Task: estimate the HISS result for Al2Ru3W [P4/mmm].
Answer: V/N 13.6 A^3/atom

Task: estimate the SOGGA result for InY2S [R-3m].
Answer: V/N 23.9 A^3/atom

Q: What does optPBE-vdW give for Li4Cs2PSb [Pmm2]?
A: The V/N is 28.7 A^3/atom.

Task: estimate the r2SCAN+SOC result for AuCu4 [I4/mmm].
Answer: V/N 12.7 A^3/atom

Task: estimate the DFT-r2SCAN result for ZnHg2MgSe4 [R3m].
Answer: V/N 26.9 A^3/atom

Task: estimate the DFT-PBEsol result for Ir2BaB2 [Fddd].
Answer: V/N 15.8 A^3/atom

Q: What does DFT (LDA) give for GaPtBa [P-6m2]?
A: The V/N is 24.9 A^3/atom.

Task: estimate the DFT-PBEsol result for Ti4Rh3Au5 [C2/m].
Answer: V/N 15.5 A^3/atom

Q: What does Hartree-Fock give for ZnHg2Se3 [Cm]?
A: The V/N is 29.3 A^3/atom.

Q: What does DFT-PBEsol give for AlLiRbCsH6 [P3m1]?
A: The V/N is 14.9 A^3/atom.

Q: What does OFR2 give for AlPt3 [Pm-3m] (biaxial ε∥ = -1.2%, (001) plane)?
A: The V/N is 14.4 A^3/atom.

Q: What does r2SCAN+rVV10 give for CdRh5 [P4/mmm] (-1.2% axial strain in the [110] direction)?
A: The V/N is 14.3 A^3/atom.

Q: What does WC give for PbH2CdO2Cl2 [P3m1]?
A: The V/N is 16.0 A^3/atom.

Q: What does TM give for Al2CO [P-4m2] (-2% biaxial strain in the (001) plane)?
A: The V/N is 10.9 A^3/atom.

In experiments on Ca3NBi (Pm-3m), the volume is 23.36 Å³/atom (diffraction).
Q: What does DFT-HSE06 give for Ca3NBi [P6_3/mmc]?
A: The V/N is 25.1 A^3/atom.

Task: estimate the GFN1-xTB (tight binding) result for B5N4P [I-4] (+1.6% axial strain in the [001] direction).
Answer: V/N 7.1 A^3/atom